{"formula": "MgSi", "sg": "P21/m", "case": "(10-2) surface", "xc": "DFT (r2SCAN)", "surface energy σ [J/m²]": 0.82}
{"formula": "RbFeO2", "sg": "R-3c", "xc": "r²SCAN+U", "maximum local moment m_max [μB]": 3.66, "saturation magnetization [T]": 0.00, "energy of the lowest non-ferromagnetic order relative to the ferromagnetic state [meV per magnetic atom]": -343, "expt.": "RbFeO2 (Pbca): ordered moment 3.925 μB (for Fe, neutron powder diffraction)"}
{"formula": "Cs2NiSe3 (cesium nickel selenide)", "sg": "C2/m", "case": "no spin", "xc": "DFT (r2SCAN)", "mean atomic volume [Å^3/atom]": 33.6}
{"formula": "RuPoBr6", "sg": "P-1", "xc": "HSE06+D3", "theoretical energy gap [eV]": 0.88}
{"formula": "V-Ru compound VRu3", "sg": "Pm-3m", "case": "(221) surface", "xc": "DFT (r2SCAN)", "E_vac − EF [eV]": 4.47}
{"formula": "ZrNiAsH", "sg": "P-6m2", "case": "(11-22) surface, no spin", "xc": "DFT (r2SCAN)", "E_vac − EF [eV]": 4.15}
{"formula": "Mg10MnBi6Te2", "sg": "P3m1", "xc": "r²SCAN+rVV10", "maximum local moment m_max [μB]": 4.37, "energy of the lowest non-ferromagnetic order relative to the ferromagnetic state [meV per magnetic atom]": -67}
{"formula": "TaMn2", "sg": "P63/mmc", "xc": "PBEsol+DMFT at 600 K with a fixed double counting, paramagnetic", "DMFT bandgap Eg in the PM phase [eV]": 0.0, "mass renormalisation factor within DMFT": 1.95, "Sommerfeld coefficient γ per formula unit from DMFT [mJ/(mol K²)]": 29.8, "largest equal-time local moment along one axis in DMFT [μB]": 2.32, "DMFT local moment m_loc on long timescales [μB]": 1.10}
{"formula": "Ru7C (ruthenium carbide)", "sg": "P3m1", "xc": "DFT (r2SCAN)", "net magnetic moment μ [μB per atom]": 0.00}
{"formula": "MoNBr2", "sg": "Ama2", "xc": "r²SCAN+U+rVV10", "bulk modulus [GPa]": 30}
{"formula": "Na-Hg compound Na3Hg2", "sg": "R-3m", "xc": "the learned potential PET-MAD, at its own relaxed structure and not DFT's", "volume V after geometry optimisation with a machine-learned force field [Å^3/atom]": 25.00, "MLIP formation energy (MLIP-relaxed structures) [eV atom⁻¹]": -0.188, "formation energy with respect to competing phases, with relaxations and energies from the same ML interatomic potential [meV atom⁻¹]": 43, "expt.": "Na3Hg2 (P42/mnm): volume 27.57 Å³/atom (193 K, diffraction), formation enthalpy -22.2 kcal/mol"}
{"formula": "InAgCs2Cl6 double perovskite", "sg": "Fm-3m", "xc": "HSEsol", "theoretical energy gap [eV]": 2.33}
{"formula": "Cu4SnTe4", "sg": "P1", "xc": "r²SCAN+rVV10", "density [g/cm3]": 6.47, "energy relative to competing phases [meV atom⁻¹]": 41, "cohesion energy [eV atom⁻¹]": 3.43, "DOS at EF [per eV per atom]": 0.08}
{"formula": "Sc-Rh-Cu compound ScRhCu2", "sg": "Pma2", "case": "no spin", "xc": "DFT (r2SCAN)", "mean atomic volume [Å^3/atom]": 14.1}
{"formula": "spinel V2LiO4", "xc": "DFT (PBEsol)", "modulus of rigidity (G) [GPa]": 70, "Young's modulus (Y) [GPa]": 182}
{"formula": "Ni2Cr2Se5 (nickel chromium selenide)", "sg": "C2/m", "xc": "r²SCAN+rVV10", "E_form [eV atom⁻¹]": -0.60}
{"formula": "TaAg4Sb3O12", "sg": "R3m", "case": "(11-23) surface", "xc": "DFT (r2SCAN)", "remark": "may be polar", "surface energy σ [J/m²]": 1.23}
{"formula": "LiBaP (lithium barium phosphide)", "sg": "P63/mmc", "xc": "HSEsol", "net magnetic moment μ [μB per atom]": 0.00}
{"formula": "PAt3O4", "sg": "Cccm", "xc": "r²SCAN+rVV10", "net magnetic moment μ [μB per atom]": 0.00}
{"formula": "ZrCuSbO5", "sg": "Cmc21", "xc": "r²SCAN+rVV10", "density [g/cm3]": 5.54, "energy relative to competing phases [meV atom⁻¹]": 188, "cohesion energy [eV atom⁻¹]": 5.43}
{"formula": "CaF2-type CoSi2", "xc": "r²SCAN+DMFT at 600 K with a fixed double counting", "magnetic-ion share of the DMFT DOS at the gap edge where that share is smaller (0 if gapless or if a wide band sets the gap) [%]": 0.00}
{"formula": "BaAgAs (barium silver arsenide)", "sg": "P-6m2", "case": "(10-11) surface", "xc": "DFT (r2SCAN)", "surface energy σ [J/m²]": 0.75}
{"formula": "B4C", "sg": "Cm", "xc": "diffusion Monte Carlo on cohesion (with LDA's fixed nodes, against r²SCAN)", "ΔE_coh (DMC − DFT) [eV atom⁻¹]": -0.11}
{"formula": "WSe4", "sg": "C2/m", "case": "no spin", "xc": "r²SCAN+rVV10", "mean atomic volume [Å^3/atom]": 24.4}
{"formula": "Ni3BeSi4 (nickel beryllium silicide)", "sg": "R-3m", "xc": "DFT (r2SCAN)", "mean atomic volume [Å^3/atom]": 11.8}
{"formula": "Ba3SrO3 (barium strontium oxide)", "sg": "P4/nmm", "xc": "DFT (r2SCAN)", "remark": "the magnetic order is undecided", "net magnetic moment μ [μB per atom]": 0.01}
{"formula": "Ba2CaCoFe2F14", "sg": "C2/c", "xc": "r²SCAN+U", "density [g/cm3]": 4.58, "energy relative to competing phases [meV atom⁻¹]": -4}
{"formula": "PdBe", "sg": "P213", "xc": "DFT (r2SCAN)", "modulus of rigidity (G) [GPa]": 39, "Young's modulus (Y) [GPa]": 108}
{"formula": "HgSnS (mercury tin sulfide)", "sg": "P21/m", "case": "(10-1) surface", "xc": "r²SCAN+rVV10", "surface energy σ [J/m²]": 0.23}
{"formula": "K5BaNb6O18 (potassium barium niobium oxide)", "sg": "P4/mmm", "xc": "DFT (r2SCAN)", "bulk modulus [GPa]": 181}
{"formula": "Co3Pd", "sg": "P63/mmc", "xc": "DFT (r2SCAN)", "modulus of rigidity (G) [GPa]": 79, "Young's modulus (Y) [GPa]": 210}
{"formula": "ZnScNb2N5", "sg": "Cm", "xc": "DFT (r2SCAN)", "net magnetic moment μ [μB per atom]": 0.01}